[HSE12] MoRu (Pm-3m, No. 221): calculated electronic band gap = 0.0 eV [expt.: Mo0.5Ru0.5 (alloy): band gap = 0 eV (a metal, no gap)]
[r2SCAN0] Li2TiN2 (P-3m1): calculated electronic band gap = 2.9 eV
[DFT-PBEsol] CdTa3B8 (P6/mmm): calculated electronic band gap = 0.0 eV
[evGW0@r2SCAN] Ag2CdGeSe2Te2 (C2, No. 5): calculated electronic band gap = 0.6 eV
[mTASK] LuInSe2 (R3m, No. 160): calculated electronic band gap = 1.6 eV
[AM05] Al4SiC4 (P63mc): calculated electronic band gap = 1.0 eV [expt.: band gap = 2.5 eV (hexagonal wurtzite-type Al4SiC4, phase modulated spectroscopic ellipsometry)]
[OFR2] Mg3Y3CuSi2 (P-62m): calculated electronic band gap = 0.0 eV
[DFT (r2SCAN)] GaAlO2 (R-3m, No. 166), +1.2% uniaxial strain along [1-100]: calculated electronic band gap = 0.0 eV
[SCAN] Ge3Si2 (R-3m, No. 166), +4.5% biaxial strain in the (0001) plane, other dimensions held (remark: doubtful: the gap is so narrow that the bands may be crossed or inverted): calculated electronic band gap = 0.1 eV [expt.: Si0.4Ge0.6 (alloy, amorphous): optical gap = 1.53 eV (film, hydrogenated (about 10 at.% H), E04 gap (absorption 10^4 cm-1), photothermal deflection spectroscopy)]
[DFT (r2SCAN)] Zn4S3Se (I4/mmm): calculated electronic band gap = 0.0 eV
[hybrid DFT (HSE06)] CsK2TlF4 (Cm, No. 8): calculated electronic band gap = 5.0 eV
[hybrid DFT (HSE06)] SrCuZnGa (R3m, No. 160): calculated electronic band gap = 0.0 eV
[DFT (LDA)] CdHg3F8 (Pm): calculated electronic band gap = 1.1 eV
[hybrid DFT (HSE06)] In5Sb3Te3 (Pmm2, No. 25): calculated electronic band gap = 0.6 eV
[hybrid DFT (HSE06)] SiGe (Imm2, No. 44), -2.4% biaxial strain in the (001) plane: calculated electronic band gap = 0.4 eV [expt.: Si0.5Ge0.5 (alloy, amorphous): optical gap = 1.43 eV (film, hydrogenated a-Si,Ge:H, about 50 at.% Ge, magnetron sputtered, Tauc plot)]
[hybrid DFT (HSE06)] Sn3GeO8 (P-4m2, No. 115), at 5 GPa: calculated electronic band gap = 3.1 eV
[BEEF-vdW] La2Ru4Si3GeN2 (Amm2, No. 38): calculated electronic band gap = 0.0 eV
[hybrid DFT (HSE06)] zinc-blende CdSe (F-43m, No. 216), +3% biaxial strain in the (111) plane, other dimensions held: calculated electronic band gap = 1.3 eV [expt.: unstrained CdSe (zincblende, F-43m): band gap = 1.7 eV (300 K)]
[HISS+SOC] Nb2WTiC4 (Cm, No. 8): calculated electronic band gap = 0.0 eV
[HISS+SOC] bromellite (BeO): calculated electronic band gap = 11.0 eV [expt.: band gap = 10.59 eV (ground-state structure, not zinc-blende)]
[DFT-PBEsol] CaLa3 (P-6m2, No. 187), on the lattice of CaY3: calculated electronic band gap = 0.0 eV
[GW (G₀W₀@HSE06)] KIrS2 (R3m): calculated electronic band gap = 2.5 eV
[hybrid DFT (HSE06)] MgTi2Zn (P4mm, No. 99), on the lattice of MgSc2Zn: calculated electronic band gap = 0.0 eV
[GW (G₀W₀@r2SCAN)] Al6P2AsSb3 (P3m1, No. 156), on the lattice of Ga6P2AsSb3: calculated electronic band gap = 1.2 eV